Computed values

Ta6Ru5Pt [Immm] by r²SCAN → cell volume per atom 15.8 Å³/atom
HfTiFe2 [Fm-3m] by r²SCAN → Hf 5d PDOS per atom integrated over occupied states 3.2, EF-referenced center of mass of the occupied Hf 5d partial DOS -2.84 eV, Ti 3d PDOS per atom integrated over occupied states 2.8, EF-referenced center of mass of the occupied Ti 3d partial DOS -2.43 eV, Fe 3d PDOS per atom integrated over occupied states 7.0, EF-referenced center of mass of the occupied Fe 3d partial DOS -2.05 eV
CoPdPtAu [P4mm] by r²SCAN → ρ × λ (worst axis) 26.6 ×10⁻¹⁶ Ω m²
Ba4PtAu [C2/c] by r2SCAN+rVV10 → D(EF) 0.74 per eV per atom
NaTlCaBr4 [Imma] by r2SCAN+rVV10 shifted to the HSE06 gap → optical absorption edge at 1 μm⁻¹ (direct transitions only) 4.81 eV, theoretical onset energy in excess of the band gap Eg 0.18 eV, optical absorption edge at 10 μm⁻¹ (direct transitions only) 4.96 eV, 589 nm absorption coefficient due to k-conserving transitions 0.00 per μm, η_max of an ideal 0.5 μm thick solar cell (direct transitions only) 0.0 %
ScTiIr [P-62m] by r²SCAN → reflection dip wavelength λ_dip 570 nm, reflectance at the local minimum of the reflection spectrum 44 %
NiRh2Ir2 [Immm] by r²SCAN → μ_0M_s 0.074 T, spin polarization ratio at the Fermi level 0.0 %
BaY(PO4)2 [C2/m] by r²SCAN → effective mass of electrons in the [101] direction 0.69 m_e, effective mass of electrons along the crystallographic b axis 9.8 m_e, effective mass of electrons at an angle of 12° to [10−1] 12 m_e
Y3Co3Ni [Cmcm] by r²SCAN → D(EF) 0.69 per eV per atom
NbAl10 [Fd-3m] by r²SCAN → heat of formation -0.10 eV/atom
Nd2Ni2In [P4/mbm] by r²SCAN → bulk modulus 77 GPa
KTb2CuS4 [Cmcm] by r²SCAN → average atomic basin volume of potassium from Bader analysis 20.0 Å³, average atomic basin volume of terbium from Bader analysis 16.1 Å³, average atomic basin volume of copper from Bader analysis 13.5 Å³, average atomic basin volume of sulfur from Bader analysis 29.4 Å³
Ca3Tl [Fm-3m] by r²SCAN → DOS at EF with SOC 0.78 per eV per atom
NaCl-type calcium monotelluride by r2SCAN+rVV10 → pressure coefficient of the band gap dE_g/dP -67.8 meV/GPa, theoretical bandgap volume deformation potential αV 2.82 eV, theoretical hydrostatic deformation potential of the lowest direct gap (dE/d ln V) 1.42 eV, bulk modulus (K) 41.6 GPa; vs experiment: bulk modulus 41.8 GPa (rocksalt)
BiScO3 (bismuth scandium oxide) [R3m] by r²SCAN → bulk/shear modulus ratio 2.18, longitudinal sound velocity vL 4.62 km/s, vt 2.47 km/s, vm 2.76 km/s, Debye temperature 335 K, minimum lattice thermal conductivity 0.89 W m⁻¹ K⁻¹
Fe4ZnGaC2 [P-6m2] by r²SCAN → bulk modulus 187 GPa
RhH (rhodium monohydride) [Fm-3m] by r²SCAN → log-log slope of magnetic moment versus volume 0.92, bulk modulus (K) 242 GPa
Na2Cu2PoO6 [C2/m] by r2SCAN+U → mean Bader charge on sodium atoms 0.88 e, mean Bader charge on copper atoms 1.18 e, mean Bader charge on polonium atoms 2.94 e, mean Bader charge on oxygen atoms -1.18 e
CaPb4S5 [Immm] by r2SCAN+rVV10 → cell volume per atom 25.6 Å³/atom
CsCaPuBr6 [P-31c] by r2SCAN+rVV10 → energy separation to the next valence band of the same spin 0.00 eV, energy distance to the opposite-spin VBM 1.89 eV
Pd7SbAs2 [I4/mmm] by r²SCAN → width of the hyperbolic region 0.08 eV, mean imaginary part of the interband dielectric function from 800 to 2500 nm 42
Ti2Rh4Zn3 [P-3m1] by r²SCAN → interband ε2 at 3 eV 20, interband ε2 at 5 eV 7.9
C20H18CdN8O10 [P-1] by r2SCAN+rVV10 → E above hull 275 meV/atom, energy of cohesion 4.96 eV/atom, mass per unit volume 1.82 g cm⁻³
Ni2Rh4Sn2B [I4/mmm] by r²SCAN → bulk modulus 209 GPa
Tl4PbTe3 [I4/mcm] by r2SCAN+rVV10 → electron effective mass 0.11 m_e
ordered Ba0.375Sr0.125Ca0.5 [I4/mmm] by r²SCAN → μ_0M_s 0.001 T, spin polarization ratio at the Fermi level 9 %
Sr2AgP [R-3m] by HSE → theoretical bandgap energy 0.99 eV
ordered Cs0.75Li0.25Sn [Cmcm] by r²SCAN → Cs 5p PDOS per atom integrated over occupied states 6.0, DOS-weighted average of E − E_VBM over occupied Cs 5p states -9.89 eV, Sn 5s PDOS per atom integrated over occupied states 1.6, DOS-weighted average of E − E_VBM over occupied Sn 5s states -6.17 eV, Sn 5p PDOS per atom integrated over occupied states 3.0, DOS-weighted average of E − E_VBM over occupied Sn 5p states -1.43 eV
Ba3Mg4Ga4 [Immm] by r²SCAN → average atomic basin volume of barium from Bader analysis 29.9 Å³, average atomic basin volume of magnesium from Bader analysis 11.3 Å³, average atomic basin volume of gallium from Bader analysis 43.9 Å³
Y4InSnC2 [P-6m2] by r²SCAN → heat of formation -0.60 eV/atom
Na5IrO6 [C2/m] by HSE → theoretical bandgap energy 0.76 eV
vacancy-ordered double perovskite cesium hexabromotellurate(IV) [Fm-3m] by r2SCAN+rVV10 → shear modulus μ 8.6 GPa, Young's modulus 21.8 GPa, Poisson's ratio 0.26, mass per unit volume 4.52 g cm⁻³, bulk modulus (K) 15.4 GPa, A^U 0.46; vs experiment: bulk modulus 14 GPa (powder, synchrotron X-ray diffraction to 10.3 GPa in neon)